First-principles data

We ran EAM (force field) on trigonal Ag2CuAl [P3m1] (remark: without LO-TO splitting) and found that its ω_max(Γ) is 258 cm^-1.
When cubic CoCuAg2 [Fm-3m] is calculated with PET-OMat-S (machine-learned potential) (remark: without LO-TO splitting), the ω_max(Γ) is 192 cm^-1.
In the lab, unstrained CdF2 (Fm-3m) shows a highest zone-centre phonon of 315 cm⁻¹ (300 K, Raman scattering). We ran PBEsol on fluorite CdF2 (biaxial ε∥ = +0.8%, (001) plane) (remark: without LO-TO splitting) and found that its ω_max(Γ) is 309 cm^-1.
When Sn (diamond cubic (alpha-Sn), Fd-3m) is measured, the highest zone-centre phonon is 198 cm⁻¹ (film, 300 K, Raman spectroscopy). When α-Sn [Fd-3m] (+3% biaxial strain in the (001) plane) is calculated with GFN1-xTB (tight binding) (remark: without LO-TO splitting), the ω_max(Γ) is 211 cm^-1.
When tetragonal MgCdS2 [P-4m2] (biaxial ε∥ = +3%, (001) plane) is calculated with PBEsol (remark: without LO-TO splitting), the ω_max(Γ) is 339 cm^-1.
As measured, unstrained Mg (hcp, P63/mmc) has a highest zone-centre phonon of 7.23 THz (290 K, Γ3+ mode, from force-constant fit to measured phonon data). We ran PBE on hcp Mg [P63/mmc] (biaxial ε∥ = +1%, (0001) plane) (remark: without LO-TO splitting) and found that its ω_max(Γ) is 262 cm^-1.
In experiments on LiBC (hexagonal, ordered B-C layers, P63/mmc) at ambient pressure, the highest zone-centre phonon is 1180 cm⁻¹ (infrared reflectivity). We ran PET-MAD-S 1.6 (machine-learned potential) on hexagonal LiBC [P63/mmc] (at 12 gigapascals) (remark: without LO-TO splitting) and found that its ω_max(Γ) is 1171 cm^-1.
Experiment gives BaAlGeH (P3m1) at ambient pressure a highest zone-centre phonon of 1250 cm⁻¹ (powder, infrared and inelastic neutron scattering). When trigonal BaAlGeH [P3m1] (at 8 gigapascals) is calculated with PBE+D3(BJ) (remark: without LO-TO splitting), the ω_max(Γ) is 1268 cm^-1.
When HfIr3 [Pm-3m] is calculated with PBEsol (remark: without LO-TO splitting), the ω_max(Γ) is 179 cm^-1.
When Heusler LiIrGa2 (at 3 gigapascals) is calculated with PBEsol (remark: without LO-TO splitting), the ω_max(Γ) is 395 cm^-1.
In the lab, TlCl (Pm-3m) shows a zone-centre TO phonon of 63 cm⁻¹ (infrared reflectivity oscillator fit). When cubic TlCl [Fm-3m] is calculated with PBEsol (remark: without LO-TO splitting), the ω_max(Γ) is 77 cm^-1.
When tetragonal HfZrCSi [P4/mmm] is calculated with PBEsol (remark: without LO-TO splitting), the ω_max(Γ) is 477 cm^-1.
When B1 ZrN (biaxial ε∥ = -3%, (001) plane) is calculated with r2SCAN (remark: without LO-TO splitting), the ω_max(Γ) is 573 cm^-1.
When rhombohedral NaN3 is calculated with PBEsol (remark: without LO-TO splitting), the ω_max(Γ) is 2213 cm^-1.
When CaMg2Bi2 [P-3m1] is calculated with PET-OMAD-S (machine-learned potential) (remark: without LO-TO splitting), the ω_max(Γ) is 231 cm^-1.
We ran PET-OMAD-S (machine-learned potential) on rhombohedral ZnHgSeTe [R3m] (remark: without LO-TO splitting) and found that its ω_max(Γ) is 175 cm^-1.
When alpha-Ti (biaxial ε∥ = +0.8%, (0001) plane) is calculated with MEAM (force field) (remark: without LO-TO splitting), the ω_max(Γ) is 256 cm^-1.
In the lab, SbCuS2 (orthorhombic chalcostibite, Pnma) shows a highest zone-centre phonon of 332 cm⁻¹ (film, Raman spectroscopy). We ran PBEsol on trigonal SbCuS2 [P3m1] (remark: without LO-TO splitting) and found that its ω_max(Γ) is 323 cm^-1.
In the lab, unstrained Cu2O (Pn-3m) shows a highest zone-centre phonon of 79 meV (Γ4- (Γ15-) mode). When Cu2O [Pn-3m] (+1.5% biaxial strain in the (001) plane) is calculated with PBEsol (remark: without LO-TO splitting), the ω_max(Γ) is 655 cm^-1.
We ran PBEsol on B2 MgAg [Pm-3m] (remark: without LO-TO splitting) and found that its ω_max(Γ) is 210 cm^-1.
When antifluorite Rb2Te [Fm-3m] is calculated with PBEsol (remark: without LO-TO splitting), the ω_max(Γ) is 83 cm^-1.
Experimentally, NaI (Fm-3m) has a highest zone-centre phonon of 115 cm⁻¹ (film, far-infrared transmission). When NaI [Fm-3m] (at 2 GPa) is calculated with PBEsol (remark: without LO-TO splitting), the ω_max(Γ) is 152 cm^-1.
Experiment gives SiC (3C (zinc blende), F-43m) at ambient pressure a highest zone-centre phonon of 797.5 cm⁻¹ (292 K, FTIR reflectance). When 3C-SiC [F-43m] (at 10 GPa) is calculated with PET-MAD-S 1.6 (machine-learned potential) (remark: without LO-TO splitting), the ω_max(Γ) is 797 cm^-1.
Experimentally, CdTe (F-43m) at ambient pressure has a highest zone-centre phonon of 141 cm⁻¹ (Raman scattering). When zinc-blende CdTe [F-43m] (at 4 gigapascals) is calculated with PBEsol (remark: without LO-TO splitting), the ω_max(Γ) is 163 cm^-1.